Relaxed structures from a DFT study of Er on Si's site in Si2ON2 (Cmc21)

They can include metastable forms and reference structures, such as a clean host or a free molecule. Learned potentials proposed many of the starting structures, and made any amorphous part.

A periodic cell (ErN32O16Si31, charge +2, atomic moments summing to 0.6 μB), relaxed in r2SCAN with forces of up to 0.69 eV/Å left:
80
Lattice="8.8846 -5.5009 0 -8.8846 -5.5009 0 0 -5.5009 -9.712" pbc="T T T"
Si -2.852 -12.929 -9.685
Si -5.977 -12.76 -9.706
Si -1.603 -10.178 -9.695
Si -2.856 -7.446 -9.707
O 4.424 -12.553 -9.587
O -4.394 -12.493 -9.62
Si 7.205 -10.167 -9.611
Si 1.534 -10.028 -9.609
O -0.179 -15.117 -9.482
O -0.034 -9.747 -9.545
N -1.886 -11.706 -8.944
N 6.873 -11.691 -8.925
N 1.945 -11.575 -8.917
N -6.082 -10.125 -8.862
N -2.547 -8.953 -8.938
N 6.198 -8.958 -8.928
N 2.449 -8.762 -8.897
N -6.61 -11.39 -8.768
Si -1.522 -11.86 -7.262
Si -5.964 -9.33 -7.261
Si -1.579 -6.337 -7.271
Si 1.608 -11.892 -7.25
Si -2.837 -9.112 -7.242
Si 5.958 -9.08 -7.235
Si 2.835 -9.048 -7.222
O 0.001 -6.691 -7.164
Si 1.565 -6.303 -7.209
O 0.039 -12.241 -7.041
O -4.378 -9.489 -6.899
O 4.394 -9.407 -6.947
N -6.34 -7.703 -6.639
N -2.51 -13.061 -6.518
N -1.819 -10.317 -6.517
N 1.916 -10.342 -6.515
N 6.94 -10.32 -6.514
N -2.475 -7.589 -6.512
N 2.463 -7.564 -6.459
N 1.886 -4.854 -6.386
Si -6.01 -7.53 -4.922
Si -2.873 -7.448 -4.859
Si -1.503 -10.183 -4.835
Si 1.638 -10.215 -4.819
Si 2.912 -7.427 -4.827
Si 6.019 -7.401 -4.846
Si -1.602 -4.672 -4.839
Si 1.527 -4.69 -4.767
O -4.451 -7.201 -4.613
O 4.461 -7.027 -4.566
O -0.039 -4.401 -4.47
O 0.062 -9.823 -4.394
N 1.935 -11.795 -4.193
N -1.911 -11.684 -4.094
N 2.604 -8.956 -4.104
N -2.437 -8.939 -4.08
N 6.369 -8.923 -4.095
N -1.993 -6.186 -4.084
N 1.941 -6.211 -4.061
N -6.401 -8.982 -4.03
Si -7.288 -6.364 -2.487
Si 1.558 -6.342 -2.457
Si 2.974 -9.185 -2.426
Si -2.865 -9.1 -2.436
Si 7.337 -6.359 -2.428
Si -1.626 -6.31 -2.431
Si -2.827 -3.565 -2.421
Si 2.917 -3.574 -2.38
O 0.016 -12.149 -2.201
O -0.012 -6.708 -2.175
O -4.409 -9.412 -2.139
O 4.512 -9.369 -2.081
N 1.917 -10.339 -1.898
N -1.893 -10.313 -1.67
Er 0.203 -9.037 -1.685
N 2.373 -7.655 -1.658
N 6.425 -7.572 -1.654
N -1.938 -4.831 -1.663
N -6.426 -7.599 -1.633
N -2.362 -7.645 -1.635
N 2.172 -4.988 -1.504
Si 2.97 -6.712 -0.368
